First-principles data

DFT (PBE) gives Fe3C2 (I4/mmm) a formation energy from the elements of 0.3 eV atom⁻¹. PET-OMat-S (machine-learned potential) gives a 2D slab of HfSeTe (P3m1) (1 layer) (remark: doubtful: it includes the strain energy of another functional's geometry) a formation energy from the elements of -1.1 eV atom⁻¹. DFT (r2SCAN) gives YIn3O6 (Pm) a formation energy from the elements of -2.3 eV atom⁻¹. PBE+D3(BJ) predicts that a 2D slab of PtVSe2Te2 (Cm) (1 layer) has a formation energy from the elements of -0.3 eV atom⁻¹. DFT (PBE) predicts that GaAl5PAs2Sb3 (Pm) has a formation energy from the elements of -0.3 eV atom⁻¹. DFT (PBEsol) gives Cu3In2AlO6 (C2/m) a formation energy from the elements of -1.5 eV atom⁻¹. MACE-MPA-0+D3(BJ) (machine-learned potential) gives TiSnO4 (Cmmm) a formation energy from the elements of -2.6 eV atom⁻¹. MACE-MPA-0 (machine-learned potential) predicts that Al2In2PAs2Sb (Pmm2) has a formation energy from the elements of -0.3 eV atom⁻¹. rev-vdW-DF2 predicts that InGaSSe (R3m) (remark: doubtful: it includes the strain energy of another functional's geometry) has a formation energy from the elements of -0.6 eV atom⁻¹. PET-OMat-S (machine-learned potential) predicts that AgLi (I41/amd) has a formation energy from the elements of -0.2 eV atom⁻¹. DFT (PBEsol) predicts that Sn3Ni3Ti2Hf (Imm2) has a formation energy from the elements of -0.6 eV atom⁻¹. PET-OMAD-S (machine-learned potential) predicts that B11 TiAg (P4/nmm) has a formation energy from the elements of -0.1 eV atom⁻¹. In the lab, it shows a formation enthalpy of -0.01658 eV/atom (powder, direct synthesis calorimetry).